{"formula": "orthorhombic TiO₂ (titanium dioxide)", "sg": "Pnma, orthorhombic", "experiment": "TiO2 (P42/mnm): volume 10.39 Å³/atom (300 K, diffraction)", "xc": "GGA-PBEsol", "V/N [Å^3/atom]": 16.5}
{"formula": "tetragonal Ti₂RhAl", "sg": "P4/mmm, tetragonal", "xc": "PET-OMat-S (machine-learned potential)", "C11 [GPa]": 120.7, "C12 [GPa]": 181.2, "C13 [GPa]": 112.3, "C33 [GPa]": 175.4, "C44 [GPa]": 52.38}
{"formula": "orthorhombic Ga₃P₂As", "sg": "Imm2, orthorhombic", "xc": "r²SCAN", "V/N [Å^3/atom]": 21.3}
{"formula": "orthorhombic CdZnSnO₄", "sg": "Pmma, orthorhombic", "case": "ε_biax = -1.6% in the (001) plane", "xc": "SevenNet-0 (machine-learned potential)", "V/N [Å^3/atom]": 13.2}
{"formula": "orthorhombic SnSO₅", "sg": "Pnma, orthorhombic", "case": "lattice fixed to that of TiSO₅", "xc": "r²SCAN", "calculated energy gap [eV]": 1.99}
{"formula": "BaTiO3", "sg": "Amm2", "xc": "GGA-PBE", "maximum distance from Ba to its first-shell neighbors [Å]": 3.043}
{"formula": "trigonal CoCu₂Al", "sg": "P3m1, trigonal", "case": "P = 10 GPa", "xc": "RPBE", "magnetization M [μB per atom]": 0.22}
{"formula": "cubic CuBi", "sg": "Fm3̄m, cubic", "xc": "GGA-PBEsol", "near-Fermi-level density of states (DOS, window half-width ≈ 0.2 eV) [states/eV per atom]": 0.454, "average vF [10⁵ m/s]": 12.06}
{"formula": "GaSe", "case": "sheet, -0.8% uniaxial strain along a shortest lattice vector", "xc": "PET-MAD-S 1.6+D3(BJ) (machine-learned potential)", "energy difference ΔE with respect to the unstrained lattice [meV atom⁻¹]": 0.459, "uniaxial stress as force per unit width (positive for tension) [N/m]": -0.614}
{"formula": "trigonal GaAl₂N₃", "sg": "P3m1, trigonal", "case": "ordered P3m1 structure with 17% unlike-atom pairs", "xc": "PBE+D3(BJ)", "remark": "doubtful: it includes the strain energy of another functional's geometry", "formation energy [eV per atom]": -1.18}
{"formula": "InAlP2", "sg": "P-4m2", "case": "+0.5% uniaxial strain along [110]", "xc": "GGA-PBE", "V/N [Å^3/atom]": 23.4}
{"formula": "MoO3", "case": "sheet, +1.5% biaxial strain in its plane", "xc": "GGA-PBEsol", "E_vac − E_CBM [eV]": 6.72}